Computed values

Q: What does PBE+D3(BJ) give for CuHFCl (space group R3m)?
A: The calculated smallest direct gap is 1.135 eV.

Q: What does DFT (PBEsol) give for LuAlO3 (space group R32)?
A: The calculated smallest direct gap is 4.632 eV.

Q: What does HSE06@PBE give for In4Ga2P3As3 (space group Cm) (-2.25% uniaxial strain along [001], other dimensions held)?
A: The calculated smallest direct gap is 1.054 eV.

Task: estimate the GW (G₀W₀@PBE) result for rhombohedral KNbO3 (space group R3m).
Answer: calculated smallest direct gap 4.674 eV

Task: estimate the PBE+D3 result for Bi3SbSTe5 (space group P1) (+1.5% shear deformation between [010] and [100]).
Answer: calculated smallest direct gap 0.262 eV

Task: estimate the optB88-vdW result for HfTi3O8 (space group C222).
Answer: calculated smallest direct gap 2.206 eV

Q: What does DFT (PBEsol) give for GeSi2N4 (space group Pm) (at 5 GPa)?
A: The calculated smallest direct gap is 3.885 eV.

Task: estimate the DFT-LDA result for Mo4Se5Te3 (space group P3m1).
Answer: calculated smallest direct gap 0.984 eV

Task: estimate the DFT-LDA result for MgBe2As2 (space group P-3m1).
Answer: calculated smallest direct gap 2.490 eV

Q: What does HSE06@PBE give for HfGeO4 (space group P-4m2)?
A: The calculated smallest direct gap is 2.625 eV.

Q: What does PBE+D3 give for antifluorite K2Te?
A: The calculated smallest direct gap is 2.178 eV.

When GeBi4Te7 (P-3m1) at ambient pressure is measured, the band gap is 0.21 eV (electrical resistivity).
Task: estimate the HSE06@PBE result for GeBi4Te7 (space group P-3m1) (at a pressure of 4 GPa) (remark: doubtful: the step to a band edge, which was taken from another method's bands, may not hold here).
Answer: calculated smallest direct gap 0.453 eV

Experimentally, unstrained Si3N4 (c (cubic), Fd-3m) has a band gap of 4.8 eV.
Q: What does HSE06@PBE give for β-Si3N4 (-1.6% (10-10) biaxial strain)?
A: The calculated smallest direct gap is 6.258 eV.

Q: What does mBJ give for Mg2ZnO3 (space group P-6m2)?
A: The calculated smallest direct gap is 4.213 eV.

When SiO2 (P42/mnm) is measured, the optical gap is 8.75 eV (single crystal, 290 K, optical absorption threshold).
Task: estimate the hybrid DFT (HSE06) result for alpha-quartz SiO2.
Answer: calculated smallest direct gap 7.812 eV

Q: What does PBE0@PBE give for CsKI2 (space group R-3m) (at a pressure of 2 GPa)?
A: The calculated smallest direct gap is 5.948 eV.

Q: What does DFT (PBEsol) give for InAlS3 (space group P6_3/mmc) ([11-20] axis strained uniaxially by -0.5%)?
A: The calculated smallest direct gap is 1.185 eV.

Task: estimate the hybrid DFT (HSE06) result for a two-dimensional crystal of Zr2SnPtSe8.
Answer: calculated smallest direct gap 0.947 eV

Q: What does GW (G₀W₀@PBEsol) give for cubic GeTe (space group Fm-3m) (remark: doubtful: the gap is so narrow that the bands may be crossed or inverted)?
A: The calculated smallest direct gap is 0.123 eV.

Task: estimate the B3LYP result for MgAlSe2I (space group P2/m).
Answer: calculated smallest direct gap 2.704 eV

Q: What does HSE06@PBE give for Rb2SiF6 (space group Fm-3m) (+1% axial strain along [111] at fixed cross-section)?
A: The calculated smallest direct gap is 9.518 eV.

Measurements on CdSnO3 (Pnma) find a band gap of 3.0 eV (powder).
Q: What does PBE0 give for orthorhombic perovskite CdSnO3?
A: The calculated smallest direct gap is 3.293 eV.

Q: What does DFT-LDA give for ZrPtS4 (space group P2/m)?
A: The calculated smallest direct gap is 0.711 eV.

Task: estimate the revPBE+D3(BJ) result for Li2PbMgP2O8 (space group P-3).
Answer: calculated smallest direct gap 4.934 eV